formula; space group; case; theory; remark; atomic volume [Å³ per atom]; measured
InGa2B2As5; I-4m2; -; DFT (PBEsol); -; 19.7; -
1T-HfS2; P-3m1; +3% biaxial strain in the (0001) plane; PBE+D3(BJ); -; 22.5; -
Hf2PbBaS6; P4/mmm; -; DFT (PBEsol); -; 23.8; -
Ti2SrBaO6; Cm; under uniaxial strain of -1.5% in the [010] direction; rigid-ion Morse (force field); doubtful; 12.4; -
SiGe; P63/mmc; -; PET-OMAD-S (machine-learned potential); -; 17.6; -
PbGe; F-43m; -; DFT-LDA; -; 31.2; -
MnKSi2O6; C2/c; -; PBE+U; -; 12.0; -
SnSiGe2; P3m1; under uniaxial strain of -1.2% in the [11-20] direction; DFT (PBE); -; 25.7; -
Al; -; under uniaxial strain of -2% in the [111] direction; EAM (force field); -; 16.3; unstrained Al (Fm-3m): volume = 16.60 Å³/atom (diffraction)
2H-MoTe2; -; under uniaxial strain of +2% in the [11-20] direction; rev-vdW-DF2; -; 25.6; unstrained MoTe2 (P63/mmc): volume = 24.96 Å³/atom (diffraction)
Sn3N4; I-43d; -; DFT (PBEsol); -; 14.6; -
TaVN2; P-6m2; +1% biaxial strain in the (0001) plane; PET-OMAD-S (machine-learned potential); -; 9.7; -
TiVO4; Pc; -; PET-OMat-S (machine-learned potential); -; 10.5; -
Tl2InGaSe4; I-42m; +1.5% uniaxial strain along [001]; DFT (PBE); -; 29.0; -
Fe2LaLuMg2; Pnma; -; DFT (PBE); -; 21.4; -
V4C3N; Pm-3m; -; DFT-LDA; -; 8.5; -
Bi2Sb2S3Te3; Cm; -; MACE-MPA-0+D3(BJ) (machine-learned potential); -; 28.8; -
TiNiLa2O6; Fm-3m; -; DFT (PBEsol); not the ground state; 11.6; -
cubic TiBaO3; Pm-3m; (110) plane strained biaxially by +3%; CHGNet 0.3.0 (machine-learned potential); -; 13.7; unstrained TiBaO3 (Pm-3m): volume = 12.86 Å³/atom (diffraction)
simple cubic Sn; -; -; rev-vdW-DF2; -; 28.9; Sn (I41/amd): volume = 27.05 Å³/atom (diffraction)
ZrC; P63/mmc; -; DFT (PBE); -; 13.0; ZrC (Fm-3m): volume = 12.98 Å³/atom (298 K, diffraction)
stishovite (SiO2); -; -; DFT (PBEsol); -; 7.9; volume = 7.76 Å³/atom (diffraction)
In2Ga3N5; C2; -3% uniaxial strain along [010]; DFT (PBEsol); -; 12.8; -
Na2AlBC2; P-6m2; at 2 GPa; PET-OMat-S (machine-learned potential); -; 12.3; -